Ru2CuAl6 (C2/m, no. 12), C2/m-ordered; DFT-PBEsol; density of states within about 0.4 eV of the Fermi level 0.468 states/eV per atom; shear modulus (Hill average) 40.62 GPa; Young's modulus (Hill average) 109.1 GPa; highest zone-centre vibration of the computed cell 332.9 cm⁻¹; energy relative to the Immm order -1.668 meV/atom; Poisson's ratio (Hill average) 0.343
Au8Zn2Mg (C2/m, no. 12); DFT-PBEsol; density of states within about 0.4 eV of the Fermi level 0.250 states/eV per atom; shear modulus (Hill average) 33.92 GPa; Young's modulus (Hill average) 94.40 GPa; Poisson's ratio (Hill average) 0.392; longitudinal speed of sound in a polycrystal 3.459 km/s; transverse speed of sound in a polycrystal 1.460 km/s
Al2Ni (I4/mcm, no. 140); WC; density of states within about 0.4 eV of the Fermi level 0.406 states/eV per atom
Sn2Si4C5Ge (Pmm2, no. 25); DFT (LDA); density of states within about 0.4 eV of the Fermi level 0.066 states/eV per atom
Cu9Zn2Ge (P4/mmm, no. 123); r²SCAN+SOC; density of states within about 0.4 eV of the Fermi level 0.261 states/eV per atom
Cr4HfSe8 (P-3m1, no. 164); DFT-PBEsol; density of states within about 0.4 eV of the Fermi level 0.421 states/eV per atom; spin polarisation near the Fermi level 56.99 %; largest spin moment on one atom 2.620 μB
Zr3RuZn2 (P4/mmm); AM05 (remark: doubtful: the average over energy may be far from the value at the Fermi level itself, and can even change the other way); density of states within about 0.4 eV of the Fermi level 0.552 states/eV per atom
TiPt6Ge6 (P6/mmm, no. 191); DFT-HSE06; density of states within about 0.4 eV of the Fermi level 0.397 states/eV per atom; spin polarisation near the Fermi level 18.36 %; largest spin moment on one atom 1.250 μB
AgMnBi (P4/nmm); DFT-PBEsol; density of states within about 0.4 eV of the Fermi level 0.507 states/eV per atom; highest zone-centre vibration of the computed cell 198.7 cm⁻¹; largest spin moment on one atom 3.689 μB
W4Te3 (R-3m, no. 166); rev-vdW-DF2; density of states within about 0.4 eV of the Fermi level 0.754 states/eV per atom
SnPt3Te8 (P-3m1, no. 164), +2% biaxial strain in (0001), no Poisson relaxation; SG4; density of states within about 0.4 eV of the Fermi level 0.412 states/eV per atom
ZrNb2Si2C5 (P3m1, no. 156), ordered P3m1 structure with 40% unlike-atom pairs; BEEF-vdW; density of states within about 0.4 eV of the Fermi level 0.309 states/eV per atom
Ag3GeS4 (Pmn21, no. 31), uniaxial strain ε = +2% along [001]; DFT-r2SCAN; density of states within about 0.4 eV of the Fermi level 0.584 states/eV per atom; energy relative to the unstrained cell 1.601 meV/atom; uniaxial stress, positive in tension 1.189 GPa
RhCoRu2Ni2 (Cm), at 16 GPa; DFT (LDA); density of states within about 0.4 eV of the Fermi level 1.420 states/eV per atom; spin polarisation near the Fermi level -4.43 %; largest spin moment on one atom 0.862 μB
La3YSc2O6 (C2/m, no. 12), uniaxial strain ε = -1% along [001]; DFT-r2SCAN; density of states within about 0.4 eV of the Fermi level 0.324 states/eV per atom; energy relative to the unstrained cell 0.906 meV/atom; uniaxial stress, positive in tension -1.408 GPa
Au2SnBi (P-6m2, no. 187), ordered P-6m2 structure with 50% unlike-atom pairs; BEEF-vdW; density of states within about 0.4 eV of the Fermi level 0.444 states/eV per atom; energy relative to the P3m1 order 0.956 meV/atom
LuIn3 (Pm-3m); DFT-PBEsol; density of states within about 0.4 eV of the Fermi level 0.434 states/eV per atom; shear modulus (Hill average) 30.18 GPa; Young's modulus (Hill average) 78.04 GPa; elastic constant C11 98.80 GPa; elastic constant C12 44.92 GPa; elastic constant C44 32.55 GPa
Co3P2O8 (Cmce, no. 64); MVS; density of states within about 0.4 eV of the Fermi level 0.379 states/eV per atom; spin polarisation near the Fermi level -100 %; largest spin moment on one atom 2.763 μB; vs lab value: Co3P2O8 (P21/c): ordered moment = 3.49 μB (single crystal, for Co, 4.2 K, single-crystal neutron diffraction)
Cs2KRuC6N6 (Fm-3m); AM05; density of states within about 0.4 eV of the Fermi level 0.379 states/eV per atom; spin polarisation near the Fermi level -37.76 %; largest spin moment on one atom 0.608 μB
MgCdCu3Sn (P63mc); DFT-HSE06; density of states within about 0.4 eV of the Fermi level 0.188 states/eV per atom
Nb4W2Si3Ge (Imma, no. 74); DFT-HSE06; density of states within about 0.4 eV of the Fermi level 0.457 states/eV per atom
FePtP6 (C2/m); BLYP; density of states within about 0.4 eV of the Fermi level 0.093 states/eV per atom
FeIr3 (Pm-3m, no. 221); PBEsol+SOC; density of states within about 0.4 eV of the Fermi level 1.082 states/eV per atom; largest spin moment on one atom 2.252 μB; largest orbital moment on one atom, in size 0.084 μB
Zr4Ir7Ge6 (Im-3m, no. 229); DFT (LDA); density of states within about 0.4 eV of the Fermi level 0.311 states/eV per atom
Y3Al (Pm-3m, no. 221); r²SCAN-L; density of states within about 0.4 eV of the Fermi level 1.089 states/eV per atom
Y3Sc3P2As3Sb (Cm, no. 8); rev-vdW-DF2; density of states within about 0.4 eV of the Fermi level 0.151 states/eV per atom
Ni5Cu7 (P3m1, no. 156); vdW-DF2; density of states within about 0.4 eV of the Fermi level 0.935 states/eV per atom; spin polarisation near the Fermi level -27.91 %; largest spin moment on one atom 0.395 μB
Zr12AlGaO2 (R-3, no. 148), biaxial ε∥ = +0.5%, (0001) plane; OFR2; density of states within about 0.4 eV of the Fermi level 0.883 states/eV per atom
Ta2Nb2MoP5 (P-6m2, no. 187), uniaxial strain ε = -0.75% along [11-20]; DFT-PBEsol; density of states within about 0.4 eV of the Fermi level 0.297 states/eV per atom; energy relative to the unstrained cell 0.716 meV/atom; uniaxial stress, positive in tension -1.863 GPa
Cr3Mg4Al4 (Cm, no. 8), at the lattice parameters of Cr3Al4In4; DFT-PBEsol; density of states within about 0.4 eV of the Fermi level 0.635 states/eV per atom; spin polarisation near the Fermi level -35.23 %; largest spin moment on one atom 3.165 μB
Cu3SbSe4 (Amm2, no. 38); DFT-HSE06; density of states within about 0.4 eV of the Fermi level 0.347 states/eV per atom
TaCr3S8 (R-3m), spins parallel; DFT (LDA); density of states within about 0.4 eV of the Fermi level 0.592 states/eV per atom; spin polarisation near the Fermi level 56.94 %; largest spin moment on one atom 2.061 μB